DFT results

formula; space group; system; measured; method; remark; result
Br1 Cl1 Lu1 Sc1 Te2; Pmm2, no. 25; -; -; rVV10; -; cell volume per atom 31.5 Å³/atom
Ba-Cu-Zn-Ga compound Ba2CuZnGa2; P-6m2, no. 187; -; -; optB88-vdW; -; calculated bandgap energy 0.00 eV
Mg2 P1 Rb2 Sb1; P4mm, no. 99; -; -; GGA-PBEsol; doubtful; "ε∞ (isotropic average) 7.232; long-wavelength index of refraction (isotropic average) 2.689"
Hf1 Mo1 S2 Te2; P3m1, no. 156; -; -; rVV10; -; "calculated density 6.751 g cm⁻³; average distance from each atom to its closest neighbor 2.627 Å; lattice parameter a 3.561 Å; c 13.30 Å; average nearest-neighbor distance at the 6-coordinate Mo site 2.642 Å"
Si1 Sn1; Fmmm, no. 69; biaxially strained by +1.6% in the (010) plane, cell otherwise fixed; -; GFN1-xTB (tight binding); doubtful: it relaxed to a cell whose proportions differ from the given one's by over 8%; "E(ε) − E(0) 6.215 meV/atom; mean in-plane normal stress in the tension-positive convention 2.081 GPa"
Ti-Rh-Al-Sn compound Ti3RhAl3Sn2; P-62m, no. 189; -; -; PET-OMat-S (machine-learned potential); -; incompressibility 102 GPa
MgCdHgSe3; Cm; -; -; LDA; -; cell volume per atom 26.7 Å³/atom
LiSrSb; P-6m2; -; -; PBEsol+D3(BJ); doubtful: the gap is so narrow that the bands may be inverted; effective mass of electrons 0.59 m₀
Mg2 S1 Se3 Zn2; P3m1, no. 156; uniaxially strained by +2% along [11-20], zero transverse strain; -; r²SCAN; -; "lowest zone-center optical phonon frequency (negative if imaginary) 41.23 cm^-1; ε∞ (isotropic average) 5.067; long-wavelength index of refraction (isotropic average) 2.251"
BeZn3Te4; P-43m; -1.5% biaxial strain in the (001) plane; -; GGA-PBEsol; -; static dielectric constant ε0 10.7
W-Cu-Ga compound W4CuGa; I422, no. 97; -; -; r2SCAN-L; -; electronic DOS in a window of about ±0.2 eV centered on the Fermi energy 0.556 states/eV per atom
Nb1 O4 Sb1; Cmc21, no. 36; biaxially strained by +1.6% in the (001) plane, cell otherwise fixed; unstrained Nb1 O4 Sb1 (Pna21): band gap 3.1 eV (powder, diffuse reflectance); r²SCAN; -; calculated direct gap Eg,dir 2.699 eV
scandium(III) selenide (Sc2Se3); R-3, no. 148; -; -; PET-OMat-S (machine-learned potential); -; "C44 29.91 GPa; Poisson's ratio (Voigt–Reuss–Hill average) 0.240; polycrystalline longitudinal sound velocity 4.491 km/s; transverse elastic wave velocity in the polycrystal 2.626 km/s; elastic-constant Debye temperature TD 296.4 K"
N2 O1 Zr2; I4/mmm, no. 139; -; -; r²SCAN; -; ne − no -0.378
scandium molybdenum tungsten nitride (Sc4MoWN8); F222, no. 22; -; -; r²SCAN; -; enthalpy of formation -1.31 eV atom⁻¹
InGa3NP2As; Pmm2; +3% biaxial strain in the (001) plane; -; evGW0@r2SCAN; -; calculated direct gap Eg,dir 0.748 eV
lanthanum scandium sulfide (LaSc3S4); Pm-3m, no. 221; -; -; GGA-PBEsol; -; lowest zone-center optical phonon frequency (negative if imaginary) 92.33 cm^-1
Nb-Ru compound Nb5Ru; P4/mmm, no. 123; +1.6% axial strain in the [100] direction; -; GGA-PBEsol; -; lowest zone-center optical phonon frequency (negative if imaginary) 77.60 cm^-1
Hf-Ti-Ni compound Hf2TiNi; P4mm, no. 99; -; -; MACE-MPA-0 (machine-learned potential); -; enthalpy of formation -0.18 eV atom⁻¹
Hg2 Mg3 S1 Se4; R3m, no. 160; -; -; GGA-PBEsol; -; enthalpy of formation -0.83 eV atom⁻¹
Ca1 Mg4 Si2 Sn2 Sr1; Amm2, no. 38; -; -; r2SCAN+D3(BJ); -; electronic DOS in a window of about ±0.2 eV centered on the Fermi energy 0.282 states/eV per atom
Ga3AlPAs3; Amm2; -; -; HSE; -; lowest zone-center optical phonon frequency (negative if imaginary) 65.60 cm^-1
B1 In3 P4; Pmm2, no. 25; -; -; LDA; -; enthalpy of formation -0.08 eV atom⁻¹
vanadium tantalum niobium carbide (V3Ta2NbC6); P-3m1, no. 164; -; -; HSE; doubtful: it includes the strain energy of another functional's geometry; enthalpy of formation -0.60 eV atom⁻¹
Mn-Fe-Al compound Mn2FeAl3; P4/mmm, no. 123; -; -; SevenNet-0 (machine-learned potential); -; enthalpy of formation -0.32 eV atom⁻¹
rubidium hydrosulfide (RbHS); Cmcm, no. 63; -; -; AM05; -; cell volume per atom 26.6 Å³/atom
copper indium chloride (CuIn2Cl4); C2/m, no. 12; -; -; r2SCAN+rVV10; -; "calculated density 4.318 g cm⁻³; average distance from each atom to its closest neighbor 2.487 Å; lattice parameter a 11.88 Å; b lattice parameter 4.466 Å; c 8.206 Å; angle between the a and c axes of the conventional cell 129.8 deg"
lanthanum gold antimonide (LaAuSb); P3m1, no. 156; -; -; r²SCAN; -; lowest zone-center optical phonon frequency (negative if imaginary) 71.05 cm^-1
Mg2 S4 Te1 Zn3; R3m, no. 160; -; -; HSE; -; calculated bandgap energy 1.14 eV
Ge1 In1 O7 Si1 Y1; P1, no. 1; -; -; HSE; -; "calculated density 4.859 g cm⁻³; average distance from each atom to its closest neighbor 1.767 Å; lattice parameter a 4.817 Å; b lattice parameter 5.559 Å; c 5.622 Å; avg. distance from Ge to its 4 NNs 1.742 Å"
NaGaSe2; P-3m1; -; -; GGA-PBEsol; -; incompressibility 48 GPa
thortveitite-type lutetium pyrosilicate; -; under biaxial strain of -3% in the (100) plane; "Lu2Si2O7 (C2/m): a = 6.762, b = 8.835, c = 4.711 Å (293 K, X-ray diffraction, on the paper's own axes); unstrained Lu2Si2O7 (thortveitite type, monoclinic, C2/m): density 6.23 g/cm³"; r²SCAN; -; "lattice parameter a 6.887 Å; b lattice parameter 8.566 Å; c 4.586 Å; calculated density 6.469 g cm⁻³; average distance from each atom to its closest neighbor 1.720 Å; minimum first-shell coordination distance d_min of Si 1.610 Å"